Computed values

When Be12Au (space group I4/mmm) is calculated with r²SCAN, the average volume per atom is 8.8 A^3/atom.
When InGe3N3 (space group P21/c) is calculated with r²SCAN, the average volume per atom is 16.1 A^3/atom.
Experiment gives FeN (F-43m) a volume of 9.99 Å³/atom (diffraction). We ran r²SCAN on iron mononitride (FeN) (space group Cmcm) and found that its average volume per atom is 11.7 A^3/atom.
We ran HSE on MoY3N5 (space group Pnma) and found that its average volume per atom is 15.1 A^3/atom.
We ran r2SCAN+U on Rh3CoO6 (space group R-3m) and found that its average volume per atom is 11.1 A^3/atom.
We ran r²SCAN on Rh2Y3Ge (space group Pnma) and found that its average volume per atom is 21.9 A^3/atom.
When ordered BiSb1.5P1.5 (space group P1) is calculated with r2SCAN+rVV10, the average volume per atom is 28.3 A^3/atom.
We ran r2SCAN+U on CoFeF5 (space group P-1) and found that its average volume per atom is 12.7 A^3/atom.
When Mo3BN5 (space group P1) is calculated with r²SCAN, the average volume per atom is 11.2 A^3/atom.
We ran r²SCAN on Al2Nb5C3 (space group R-3m) and found that its average volume per atom is 13.9 A^3/atom.
When BaZn4O5 (space group Cmmm) is calculated with r²SCAN, the average volume per atom is 12.5 A^3/atom.
We ran r²SCAN on La3O4 (space group C2/m) and found that its average volume per atom is 18.2 A^3/atom.